Computed values

NaCl-type gallium telluride by HISS+SOC -> computed E_gap 0.0 eV [experimental value: GaTe (C2/m): band gap 1.69 eV]
SnLaN [P4/nmm, no. 129] by DFT-PBEsol (remark: doubtful) -> electrical resistivity at 300 K 69 μΩ·cm
Ga4CO4 [I-4, no. 82] by hybrid DFT (HSE06) -> computed E_gap 3.5 eV
RhClBr2 [C2/m, no. 12] by r²SCAN+D3(BJ) -> effective mass of electrons 1.23 mₑ
In3Ga3Sb2As3P [Cm] by PET-MAD-S 1.6 (machine-learned potential) -> bulk modulus 55 GPa
MnCrNb2 [Fm-3m, no. 225], -1% uniaxial strain along [001] by DFT (r2SCAN) (remark: without LO-TO splitting) -> highest optical phonon frequency at Γ 274 cm-1
Al4N2PAs [I-4] by SCAN+rVV10 -> V/N 15 Å3/atom
dhcp Pd [P63/mmc], +0.8% uniaxial strain along [11-20] by MACE-MPA-0 (machine-learned potential) -> E_strained − E_unstrained 0.360 meV atom⁻¹, uniaxial stress σ (positive in tension) 0.900 GPa
TlWOBr4 [C2/m, no. 12], -0.8% biaxial strain in the (100) plane by hybrid DFT (HSE06) -> density of states within about 0.2 eV of the Fermi energy 0.503 states/eV per atom
D022 vanadium trialuminide [I4/mmm, no. 139] by BLYP -> density of states within about 0.4 eV of the Fermi energy 0.275 states/eV per atom
GaPtFeMn [F-43m, no. 216] by PBEsol+DMFT -> highest long-lived on-site d-electron moment in the paramagnetic (PM) phase 3.432 μB, maximum equal-time d-shell moment 3.616 μB
InAsSSe3 [P1, no. 1] by GW (G0W0@r²SCAN) -> computed E_gap 1.9 eV
Zn2Cd2SSe3 [P3m1, no. 156] by DFT-PBEsol (remark: doubtful) -> average ε_∞ 7.331, long-wavelength index of refraction (isotropic average) 2.708
SnIn2I4 [C2/m, no. 12], at 0.5 GPa by r²SCANh+SOC -> computed E_gap 1.5 eV
Ga2ZrLuLa [I-4m2, no. 119], at 8 GPa by PET-OMat-S (machine-learned potential) -> softest optical mode frequency at q = 0 (negative if unstable) 70.67 cm-1
Zn3Hg2S4Se [Imm2, no. 44] by DFT (r2SCAN) -> V/N 23 Å3/atom